* Hf6FeTeS (P-6): r2SCAN meta-GGA calculated energy gap 0.00 eV
* Au4InSn (R3): DFT (PBEsol) ΔEf -0.10 eV/atom
* AgGaSeTe (P4mm): MACE-MPA-0 (machine-learned potential) lowest optical phonon frequency at Γ (imaginary shown as negative) -54.73 cm-1
* 4H-SiC (P63mc), at 3 GPa: DFT (PBEsol) total (electronic + ionic) dielectric constant 10.5 [experimental value: SiC (4H, P63mc) at ambient pressure: static permittivity 9.7 (300 K)]
* LaRu3Si2 (P6/mmm), -1.5% uniaxial strain along [0001]: DFT (PBE) (remark: doubtful) energy difference ΔE with respect to the unstrained lattice 0.796 meV/atom
* Co3PdB2 (Fmm2): DFT (PBEsol) distance from cobalt to the furthest atom in its first coordination sphere 2.771 Å
* Cs2PbSnBr6 (Fm-3m), +0.8% strain applied along the [001] axis: revTPSS calculated direct band gap 1.127 eV
* hexagonal close-packed Ir: revPBE cell volume per atom 14.7 A^3/atom [experimental value: Ir (Fm-3m): volume 14.15 Å³/atom (diffraction)]